DFT-HSE06 gives WPtAgAl (F-43m, No. 216) (remark: without LO-TO splitting) a highest optical phonon frequency at Γ of 249 cm⁻¹.
DFT-PBEsol gives Ir2SnPb3 (Pn-3m) (+4.5% shear strain between [001] and [110]) (remark: doubtful: the k-mesh, or the interpolation on it, may be too coarse; without LO-TO splitting) a highest optical phonon frequency at Γ of 143 cm⁻¹.
DFT-PBEsol gives In3NP2 (Imm2, No. 44) (remark: without LO-TO splitting) a highest optical phonon frequency at Γ of 503 cm⁻¹.
DFT-PBEsol predicts that CoNi3Cu2Sn2 (Fmmm, No. 69) (P = 6 GPa) (remark: without LO-TO splitting) has a highest optical phonon frequency at Γ of 290 cm⁻¹.
r²SCAN+rVV10 gives ordered Mg1.5Zn0.5GeO3 (Pm, No. 6) (remark: without LO-TO splitting) a highest optical phonon frequency at Γ of 659 cm⁻¹.
SevenNet-0 (machine-learned potential) predicts that Li5BiF8 (C2/m) (remark: without LO-TO splitting) has a highest optical phonon frequency at Γ of 467 cm⁻¹.
DFT-PBEsol predicts that AuAsO4 (C2/c) (remark: doubtful: it relaxed to a cell whose proportions differ from the given one's by over 8%; without LO-TO splitting) has a highest optical phonon frequency at Γ of 832 cm⁻¹.
DFT-r2SCAN gives Zn2GeO4 (zinc germanate) (I-42m, No. 121) (remark: without LO-TO splitting) a highest optical phonon frequency at Γ of 757 cm⁻¹. Experiment gives Zn2GeO4 (R-3) a highest zone-centre phonon of 802 cm⁻¹ (micro-Raman).
MACE-MPA-0 (machine-learned potential) predicts that RbPSe3 (Immm, No. 71) (remark: without LO-TO splitting) has a highest optical phonon frequency at Γ of 443 cm⁻¹.
BEEF-vdW predicts that Mg2Ni (I4/mcm, No. 140) (remark: without LO-TO splitting) has a highest optical phonon frequency at Γ of 278 cm⁻¹.
DFT-r2SCAN predicts that KRbAl2Se4 (Pm) (remark: without LO-TO splitting) has a highest optical phonon frequency at Γ of 452 cm⁻¹.
DFT-PBEsol gives B3N2P (I-4m2, No. 119) (P = 10 GPa) (remark: without LO-TO splitting) a highest optical phonon frequency at Γ of 1068 cm⁻¹.
SevenNet-0+D3(BJ) (machine-learned potential) predicts that ordered CdSe0.5Te0.5 (I-42d, No. 122) (P = 2 GPa) (remark: without LO-TO splitting) has a highest optical phonon frequency at Γ of 193 cm⁻¹.
DFT-PBEsol gives ordered CsYMg0.5Cd0.5Se3 (Amm2, No. 38) (remark: without LO-TO splitting) a highest optical phonon frequency at Γ of 331 cm⁻¹.
PET-MAD-S 1.6 (machine-learned potential) gives Mg3Se2Te (Imm2, No. 44) (remark: without LO-TO splitting) a highest optical phonon frequency at Γ of 296 cm⁻¹.
DFT-PBEsol predicts that BaAuCdGe2 (I-4m2, No. 119) (remark: without LO-TO splitting) has a highest optical phonon frequency at Γ of 200 cm⁻¹.